Calculated properties

Compound	Space group	Case	Functional	Remark	Result	experiment
orthorhombic WCu2Ni	Pmmm, no. 47	-	r2SCAN	-	density of states within about 0.2 eV of the Fermi level 0.638 states/eV per atom; Drude plasma energy (mean over directions) 5.436 eV; resistivity times mean free path, ρλ (mean over directions) 8.574 10⁻¹⁶ Ω m²	-
rhombohedral Mo4Se3	R-3m, no. 166	-	optB86b-vdW	-	density of states within about 0.2 eV of the Fermi level 0.555 states/eV per atom	-
Heusler TiCo2Al	Fm-3m	-	r²SCAN+SOC	-	density of states within about 0.2 eV of the Fermi level 0.295 states/eV per atom; largest spin moment on one atom 0.810 μB; largest orbital moment on one atom, in size 0.017 μB	ordered moment = 0.35 μB (for Co)
trigonal Rh2In2Sn	P-3m1, no. 164	-	GAM	-	density of states within about 0.2 eV of the Fermi level 0.485 states/eV per atom	-
cubic ScAgCuIn	F-43m, no. 216	ε_biax = -1% in the (001) plane	r2SCAN	-	density of states within about 0.2 eV of the Fermi level 0.358 states/eV per atom; mean Fermi velocity 6.230 10⁵ m/s; energy relative to the unstrained cell 1.002 meV/atom; mean in-plane stress, positive in tension -0.816 GPa	-
orthorhombic YNi4Sn	Cmmm, no. 65	-	optB88-vdW	-	density of states within about 0.2 eV of the Fermi level 0.764 states/eV per atom	-
cubic HfAuCoZn	F-43m, no. 216	-	PBEsol+SOC	not the ground state	density of states within about 0.2 eV of the Fermi level 0.732 states/eV per atom; largest spin moment on one atom 0.939 μB; largest orbital moment on one atom, in size 0.070 μB	-
orthorhombic MgSn5	Cmmm, no. 65	-	PBEsol	-	density of states within about 0.2 eV of the Fermi level 0.460 states/eV per atom	-
Sn5C2Si3	R3m	-	optB88-vdW	-	density of states within about 0.2 eV of the Fermi level 0.312 states/eV per atom	-
tetragonal VNi3	I4/mmm, no. 139	at the lattice parameters of TaNi3	PBEsol	doubtful: the average over energy may be far from the value at the Fermi level itself, and can even change the other way	density of states within about 0.2 eV of the Fermi level 0.761 states/eV per atom	-
tetragonal Sn4CdTe5	I4/m, no. 87	-	PBEsol	-	density of states within about 0.2 eV of the Fermi level 0.129 states/eV per atom; shear modulus (Hill average) 24.41 GPa; Young's modulus (Hill average) 62.69 GPa; Poisson's ratio (Hill average) 0.284; longitudinal speed of sound in a polycrystal 3.466 km/s; transverse speed of sound in a polycrystal 1.903 km/s	-
monoclinic Ca2Ga3Si	Cm, no. 8	-	HSE06	-	density of states within about 0.2 eV of the Fermi level 0.308 states/eV per atom	-
orthorhombic Pb2HgSnS4	Pmm2, no. 25	-	WC	-	density of states within about 0.2 eV of the Fermi level 0.130 states/eV per atom	-
La3ZrO	Pm-3m	-	HSE06	-	density of states within about 0.2 eV of the Fermi level 0.762 states/eV per atom	-
tetragonal Ti2PtIn	P4/mmm, no. 123	-	AM05	-	density of states within about 0.2 eV of the Fermi level 1.115 states/eV per atom; mean Fermi velocity 3.420 10⁵ m/s	-
orthorhombic Ta2NbWRu2	Cmmm, no. 65	uniaxial strain ε = +1.5% along [001]	r²SCAN-L	-	density of states within about 0.2 eV of the Fermi level 0.675 states/eV per atom	-
monoclinic Ca2Fe2Ge2C	C2/m, no. 12	-	HSE12s	-	density of states within about 0.2 eV of the Fermi level 0.335 states/eV per atom	-
FeB	Cmcm	+1.2% biaxial strain in the (001) plane	WC	-	density of states within about 0.2 eV of the Fermi level 0.722 states/eV per atom; mean Fermi velocity 2.997 10⁵ m/s; spin polarisation near the Fermi level -44.83 %; largest spin moment on one atom 1.595 μB	unstrained FeB (Pnma): ordered moment = 1.1 μB (for Fe, 4 K, magnetisation)
orthorhombic ZrPd3Au2	Cmmm, no. 65	-	PBEsol	-	density of states within about 0.2 eV of the Fermi level 0.358 states/eV per atom; shear modulus (Hill average) 71.53 GPa; Young's modulus (Hill average) 190.2 GPa; Poisson's ratio (Hill average) 0.330; longitudinal speed of sound in a polycrystal 4.515 km/s; transverse speed of sound in a polycrystal 2.276 km/s	-
CsCl-type CoGa	-	uniaxial strain ε = +1% along [001]	WC	doubtful: the average over energy may be far from the value at the Fermi level itself, and can even change the other way	density of states within about 0.2 eV of the Fermi level 0.681 states/eV per atom; mean Fermi velocity 2.698 10⁵ m/s	-
L12 titanium trialuminide	-	uniaxial strain ε = +0.5% along [110]	PBEsol	-	density of states within about 0.2 eV of the Fermi level 0.594 states/eV per atom; mean Fermi velocity 5.189 10⁵ m/s; energy relative to the unstrained cell 0.173 meV/atom; uniaxial stress, positive in tension 0.941 GPa	-
rhombohedral Sr2Pd3In	R-3m, no. 166	-	rVV10	-	density of states within about 0.2 eV of the Fermi level 0.444 states/eV per atom	-
tetragonal La2Rh4NiPdB2	I4/mmm, no. 139	-	SCAN+rVV10	-	density of states within about 0.2 eV of the Fermi level 0.170 states/eV per atom	-
tetragonal Zr4C5	I4/m, no. 87	-	LDA	-	density of states within about 0.2 eV of the Fermi level 0.445 states/eV per atom	-
trigonal SrOsIrSe6	P312, no. 149	-	LDA	-	density of states within about 0.2 eV of the Fermi level 0.547 states/eV per atom	-
tetragonal TaV4Mo3	P4/mmm, no. 123	-	HSE06	-	density of states within about 0.2 eV of the Fermi level 0.911 states/eV per atom	-
orthorhombic SrNiAuZn2	Cmcm, no. 63	-	HSE06	doubtful	density of states within about 0.2 eV of the Fermi level 0.415 states/eV per atom	-
tetragonal SrMgScPt2	I-4m2, no. 119	at the lattice parameters of SrMgTiPt2	BLYP	-	density of states within about 0.2 eV of the Fermi level 0.466 states/eV per atom	-
tetragonal Sr4ZnIn	P4/mmm, no. 123	uniaxial strain ε = +2.4% along [001]	HSE06	-	density of states within about 0.2 eV of the Fermi level 0.728 states/eV per atom; energy relative to the unstrained cell 1.489 meV/atom; uniaxial stress, positive in tension 0.552 GPa	-
NbSnS2Se2	P-3m1	-	r²SCAN+rVV10	-	density of states within about 0.2 eV of the Fermi level 0.359 states/eV per atom	-
TiAgCu4	F-43m	-	LDA	-	density of states within about 0.2 eV of the Fermi level 0.695 states/eV per atom	-
MnInAl	P42/mmc	-	PBEsol+SOC	not the ground state	density of states within about 0.2 eV of the Fermi level 0.523 states/eV per atom; largest spin moment on one atom 1.820 μB; largest orbital moment on one atom, in size 0.008 μB	-